1. monoclinic ReO2F3 [No. 14], N_O center (site 2 of 2), site fraction 1/16: r2SCAN+rVV10 a 5.371 angstrom, unit cell dimension b 4.841 angstrom, cell length c 12.31 angstrom, average distance from the dopant site to its nearest neighbor 1.724 angstrom, change in cell volume per atom 0.508 %
2. PtSn2S5Se, neutral V_S center (site 3 of 5) in a sheet, 27-site supercell, all Δμ = 0 relative to the elemental phases: optB88-vdW (remark: doubtful: it includes the strain energy of another functional's geometry) formation energy 2.1 eV
3. tetragonal Pt8Ti(100) slab [No. 139], 16.6 Å thick: r2SCAN mean nearest-neighbour (NN) spacing 2.703 angstrom, z_max − z_min of the slab's atomic positions 15.16 angstrom, min. internuclear distance 2.665 angstrom
4. tetragonal SnZr3O8 [No. 121]: MS2 (remark: doubtful: it includes the strain energy of another functional's geometry) mixing enthalpy with respect to P42/nmc ZrO2 and P42/nmc SnO2 -9.942 meV per atom
5. Co3Zn [P-6m2], (11-20) surface, 6.3 Å film: PBEsol density of electronic states g(E) within roughly 0.2 eV on either side of the Fermi level 0.947 states/eV per atom, spin polarisation near the Fermi level -64.05 %, highest spin magnetic moment among all atomic sites 1.907 μB
6. tetragonal PdPt5 [No. 123], neutral B_i center, 24-atom simulation cell: r2SCAN+SOC density of electronic states g(E) within roughly 0.4 eV on either side of the Fermi level 1.237 states/eV per atom
7. RhFe5, (100)-oriented film, about 13 Å thick, with osmium in place of the outermost iron: PBEsol+DMFT largest long-lived d-shell local moment in the paramagnetic state 2.228 μB, largest instantaneous d-shell magnetic moment 2.574 μB
8. K2Na2SeTe [P4mm], Rb substituting for Na, 1 in 8: LDA (remark: doubtful: it includes the strain energy of another functional's geometry) substitution energy 0.7 eV
9. TiMnS4 [P2/m]: rVV10 bulk modulus B_0 37 GPa
10. SrLaRu2Si2 [P4mm], neutral Si vacancy (site 2 of 2), 24-atom cell: r2SCAN density of electronic states g(E) within roughly 0.4 eV on either side of the Fermi level 0.558 states/eV per atom
11. tetragonal Ni2HfSi2 [No. 139], Mo_Ni center, site fraction 1/10: r2SCAN density of electronic states g(E) within roughly 0.4 eV on either side of the Fermi level 0.521 states/eV per atom
12. tetragonal Mn2ErSi2 [No. 139]: PBEsol density of electronic states g(E) within roughly 0.4 eV on either side of the Fermi level 1.667 states/eV per atom, spin polarisation near the Fermi level -66.28 %, highest spin magnetic moment among all atomic sites 2.569 μB [measured: ordered moment = 8.9 μB (for Er, 1.8 K, neutron powder diffraction)]
13. trigonal Mo2FeKO8(10-10) slab [No. 164], 4.9 Å thick: HSE12 (remark: doubtful: the cell's symmetry or starting geometry may have kept it from a lower structure) highest spin magnetic moment among all atomic sites 2.796 μB
14. orthorhombic Al3Ru4Ge3 [No. 65]: PBEsol density of electronic states g(E) within roughly 0.4 eV on either side of the Fermi level 0.548 states/eV per atom, mixing enthalpy with respect to I4/mmm Ru2Al3 and I4/mmm Ru2Ge3 -40.64 meV per atom
15. tetragonal Au2YMg2(100) slab [No. 139], 6.1 Å thick: HSE06 workfunction 3.6 eV
16. orthorhombic AlY2LaO6 [No. 31], Sc_La center, site fraction 1/4: r2SCAN a 9.047 angstrom, unit cell dimension b 5.515 angstrom, cell length c 5.502 angstrom, mean dopant–neighbour distance over the 5 closest atoms 2.087 angstrom, change in cell volume per atom -1.362 %
17. Hf2PdCu2 [P4/mbm], (100) surface, 3.4 Å film: r2SCAN mean nearest-neighbour (NN) spacing 2.608 angstrom, z_max − z_min of the slab's atomic positions 2.350 angstrom, min. internuclear distance 2.589 angstrom
18. orthorhombic Sc5PS4 [No. 71]: PBEsol average volume per atom 17 Å³ per atom
19. trigonal Hf2S3Se [No. 156], Ta_Hf center (site 4 of 4), site fraction 1/12: r2SCAN+D3(BJ) (remark: doubtful: the moment doesn't fit the electron count, so bands are partly filled on this k-mesh) net μ_spin per cell 0.624 μB, highest spin magnetic moment among all atomic sites 0.243 μB
20. tetragonal Zn2Rh3Mo [No. 123]: PBEsol ΔE_f -0.3 eV atom⁻¹
21. monoclinic Co2Rh3Ir3Zr8 [No. 8]: HSEsol theoretical bandgap energy 0.0 eV
22. orthorhombic GaHg2CsTe4(001) slab [No. 23], 4.7 Å thick: rMS-RPBEl ionization energy 5.2 eV
23. tetragonal IrFeYSi2 [No. 119]: PBEsol frequency of the lowest Γ-point optical mode (negative values denote imaginary frequencies) 146.4 1/cm
24. tetragonal InZn3Au4 [No. 123], neutral Zn_Au center, 32-site supercell, all Δμ = 0 relative to the elemental phases: r2SCAN formation energy 0.4 eV
25. cubic Al3V2(001) slab [No. 213], 8.3 Å thick: r2SCAN+D3(BJ)-ATM surface energy 2.0 J/m^2
26. tetragonal GaPt6Hf [No. 123]: rMS-RPBEl density of electronic states g(E) within roughly 0.4 eV on either side of the Fermi level 0.466 states/eV per atom
27. tetragonal Cu2MoTi5(100) slab [No. 139], 6.7 Å thick: PET-MAD-S 1.6 (machine-learned potential) surface energy 2.1 J/m^2
28. cubic InMnV6 [No. 200], Cu_Mn center, site fraction 1/4: PBEsol density of electronic states g(E) within roughly 0.4 eV on either side of the Fermi level 1.056 states/eV per atom
29. Mg2Ir3Sb [P-3m1], (10-10) surface, 11.5 Å film: PBEsol density of electronic states g(E) within roughly 0.2 eV on either side of the Fermi level 0.382 states/eV per atom
30. W3Nb4, (0001)-oriented film, t_film ≈ 13 Å, surface ∥ parent {111}_cubic, outermost W → Cr: HSE06 (remark: doubtful) density of electronic states g(E) within roughly 0.2 eV on either side of the Fermi level 0.644 states/eV per atom
31. corundum-type In2O3 [No. 167], Au_In center, site fraction 1/12: AM05 (remark: doubtful: it includes the strain energy of another functional's geometry) substitution energy 5.4 eV
32. monoclinic AuV(100) slab [No. 11], 8.2 Å thick: LDA density of electronic states g(E) within roughly 0.2 eV on either side of the Fermi level 0.759 states/eV per atom